Calculated properties

When TaNb2C3 [P-3m1] is calculated with DFT-r2SCAN (remark: without LO-TO splitting), the highest Γ-point phonon frequency is 656 cm-1.

We ran PET-OMAD-S (machine-learned potential) on B2 RuGa [Pm-3m] (remark: without LO-TO splitting) and found that its highest Γ-point phonon frequency is 221 cm-1.

When MgCNi3 [Pm-3m] (+2% biaxial strain in the (001) plane) is calculated with DFT-PBEsol (remark: without LO-TO splitting), the highest Γ-point phonon frequency is 657 cm-1.

When 3C-SiC (at 4 GPa) is calculated with DFT-PBE (remark: without LO-TO splitting), the highest Γ-point phonon frequency is 791 cm-1. Experimentally, SiC (3C (zinc blende), F-43m) at ambient pressure has a highest zone-centre phonon of 797.5 cm⁻¹ (292 K, FTIR reflectance).

When β-CoAl is calculated with DFT-PBEsol (remark: without LO-TO splitting), the highest Γ-point phonon frequency is 340 cm-1.

When AlB2-type TiB₂ (+2.4% uniaxial strain along [1-100], other dimensions held) is calculated with PET-MAD-S 1.6 (machine-learned potential) (remark: without LO-TO splitting), the highest Γ-point phonon frequency is 796 cm-1.

We ran DFT-PBEsol on RuCoNiAl₃ [P4mm, #99] (remark: without LO-TO splitting) and found that its highest Γ-point phonon frequency is 391 cm-1.

When hcp Re (at 4 GPa) is calculated with DFT-PBE (remark: without LO-TO splitting), the highest Γ-point phonon frequency is 114 cm-1.

We ran PET-OMAD-S (machine-learned potential) on rock-salt HfN [Fm3̄m, #225] (at 6 GPa) (remark: without LO-TO splitting) and found that its highest Γ-point phonon frequency is 529 cm-1.

When CaAl₂C₂ [P3̄m1, #164] is calculated with SevenNet-l3i5 (machine-learned potential) (remark: without LO-TO splitting), the highest Γ-point phonon frequency is 551 cm-1.

We ran DFT-PBEsol on AlBAs₂ [P4̄m2, #115] (remark: without LO-TO splitting) and found that its highest Γ-point phonon frequency is 604 cm-1.

We ran PET-OMAD-S (machine-learned potential) on AgMo₃ [P4/mmm, #123] (remark: without LO-TO splitting) and found that its highest Γ-point phonon frequency is 228 cm-1.

We ran DFT-PBEsol on rock-salt KI (at 4 GPa) (remark: without LO-TO splitting) and found that its highest Γ-point phonon frequency is 151 cm-1. As measured, KI (Fm-3m) has a highest zone-centre phonon of 101 cm⁻¹ (film, far-infrared transmission).

When Mo3Ni [Pm-3m] is calculated with DFT-PBEsol (remark: without LO-TO splitting), the highest Γ-point phonon frequency is 269 cm-1.

We ran DFT-PBEsol on hexagonal CdSe (remark: without LO-TO splitting) and found that its highest Γ-point phonon frequency is 185 cm-1.

When Ta₃Ru₂Ga [P4/mmm, #123] is calculated with DFT-PBEsol (remark: without LO-TO splitting), the highest Γ-point phonon frequency is 216 cm-1.